Calculated properties

CuSnF6 (P-1), -3% uniaxial strain along [010] by HSE (remark: without LO-TO splitting) -> maximum zone-center phonon frequency (no LO-TO splitting) 633 cm^-1
RbSnSb (R3m) by r²SCAN (remark: without LO-TO splitting) -> maximum zone-center phonon frequency (no LO-TO splitting) 175 cm^-1
KCuC2 (P42/mmc) by DFT-LDA (remark: doubtful: it relaxed to a cell whose proportions differ from the given one's by over 8%; without LO-TO splitting) -> maximum zone-center phonon frequency (no LO-TO splitting) 2010 cm^-1; vs experimental value: highest zone-centre phonon = 1959 cm⁻¹ (powder, Raman)
Cd2Hg3STe4 (Cm), -1.6% uniaxial strain along [010] by N12 (remark: without LO-TO splitting) -> maximum zone-center phonon frequency (no LO-TO splitting) 249 cm^-1